| Formula | Symmetry | System | Functional | Volume per atom [Å³ per atom] | expt. |
|---|---|---|---|---|---|
| tetragonal yttrium oxytelluride | I4/mmm, no. 139 | - | PBEsol | 19 | - |
| FrInO2 | I-42d | +1% uniaxial strain along [100] | PET-MAD-S 1.6 (machine-learned potential) | 22 | - |
| rhombohedral Ca-Co-Au compound Ca₂Co₃Au | R-3m, no. 166 | (10-10) biaxial strain, ε = +2% | PBEsol | 17 | - |
| hexagonal AsBGaN | P-6m2, no. 187 | pressure: 0.5 GPa | HSE06+D3 | 16 | - |
| orthorhombic Na₃S₂Se₂Ta | Fmm2, no. 42 | - | LDA | 23 | - |
| rhombohedral titanium niobium carbide (Ti₇NbC₄) | R3m, no. 160 | - | optB88-vdW | 13 | - |
| tetragonal Pd-Zn-Ga-Sn compound Pd₄Zn₂GaSn | P4/mmm, no. 123 | - | r²SCAN+SOC | 15 | - |
| rhombohedral vanadium ruthenium cobalt silicide (VRuCoSi₃) | R3m, no. 160 | pressure: 3 GPa | r²SCAN | 14 | - |
| CsTaOBr2Cl2 | C2 | - | r²SCAN | 29 | - |
| cubic AgAsCl₆Fr₂ | Fm-3m, no. 225 | (001) biaxial strain, ε = -2.4% | PET-MAD-S 1.6+D3(BJ) (machine-learned potential) | 27 | - |
| In2AlAsSb2 | P3m1 | +2% biaxial strain in the (0001) plane | LC-ωPBE | 30 | - |
| orthorhombic Mn-Ni-Ir-Sn compound MnNiIrSn | Pmmm, no. 47 | - | MACE-MPA-0 (machine-learned potential) | 15 | - |
| rhombohedral palladium platinum hydride (PdPtH₆) | R-3, no. 148 | - | r²SCAN | 9 | - |
| tetragonal Cd-Y-Sn compound CdYSn₂ | P4/mmm, no. 123 | - | PBEsol | 24 | - |
| cubic V-Fe compound V₃Fe | Pm-3n, no. 223 | (001) biaxial strain, ε = -1.5% | r²SCAN | 12 | - |
| zinc telluride | - | under uniaxial strain of +1.5% in the [111] direction | bond-order (force field) | 28 | unstrained ZnTe (F-43m): volume = 28.22 Å³/atom (diffraction) |
| hexagonal tungsten vanadium carbide (WVC₂) | P-6, no. 174 | - | optB86b-vdW | 11 | - |
| Zr3ZnIn2 | P4/mmm | - | r²SCAN | 21 | - |
| Na3Ag3As2 | R-3m | - | PBEsol | 23 | - |
| hexagonal hafnium zirconium tin carbide (HfZrSnC) | P-6m2, no. 187 | - | r²SCAN+SOC | 18 | - |
| L12 Mn3Ge | Pm-3m | -2.4% uniaxial strain along [001] | SCAN+rVV10 | 12 | - |
| hexagonal titanium(II) telluride | P-6m2, no. 187 | - | LDA | 20 | TiTe (P63/mmc): volume = 20.34 Å³/atom (diffraction) |
| rhombohedral gold copper tin antimonide (Au₂Cu₂SnSb) | R3m, no. 160 | - | rev-vdW-DF2 | 20 | - |
| monoclinic zinc palladium platinum silicide (Zn₂Pd₃PtSi₄) | C2, no. 5 | - | r²SCAN | 16 | - |